When In₆PSb₅ [P-3m1] is calculated with DFT-PBE, the near-Fermi-level density of states (DOS, window half-width ≈ 0.4 eV) is 0.558 states/eV per atom. When the (110) surface of CoNiSnSi [P4mm] (4.5 Å film) is calculated with DFT (LDA), the work function Φ is 4.77 eV. We ran DFT (LDA) on VHfH₄ [R-3m] and found that its near-Fermi-level density of states (DOS, window half-width ≈ 0.4 eV) is 0.512 states/eV per atom and its max. atomic spin moment m_s is 0.000 μB. We ran DFT-PBEsol on InScN₂ [P2/m] and found that its formation energy per atom is -0.94 eV/atom. When a 2D sheet of monoclinic InSe [C2/m] (2 layers) is calculated with rev-vdW-DF2, the cleavage energy is 0.41 J m⁻². We ran HSE06@PBE on a neutral S vacancy in WS2 [P63/mmc] (24-atom cell) and found that its computed widest band gap in the vicinity of the Fermi level is 0.939 eV and its computed energy gap between occupied and unoccupied states is 0.939 eV. Experiment gives undoped WS2 (2H, P63/mmc) a band gap of 1.35 eV. We ran HSE06@PBE on the (100) surface of Ga₂PAs [C2/m] (13.1 Å film) and found that its computed E_g^dir is 0.703 eV. Experiment gives GaP0.5As0.5 (alloy, F-43m) a smallest direct gap of 2.04 eV (polycrystal, 1e+17 carriers per cm³, 300 K, electroreflectance). When a neutral Ti-on-Si antisite (site 1 of 2) in TiHfSi₂O₈ [I-4m2] (36-atom cell, from the pure elements) is calculated with RPBE (remark: doubtful: it includes the strain energy of another functional's geometry), the E_form is 0.24 eV. When a sheet of Fe2SSe [P4mm] (2 layers) is calculated with DFT (LDA) (remark: doubtful), the near-Fermi-level density of states (DOS, window half-width ≈ 0.2 eV) is 0.641 states/eV per atom. When a 2D sheet of HfS₂ is calculated with DFT-HSE06, the E_vac − E_CBM is 4.88 eV. We ran DFT (LDA) on a thin (101)-oriented layer of GeO₂ (about 7 Å thick, with S for the outermost O) and found that its valence band maximum below the vacuum level is 6.40 eV. When the (001) surface of HfZrO4 [P-421m] (12.9 Å film) is calculated with DFT-r2SCAN, the E_vac − E_CBM is 1.77 eV.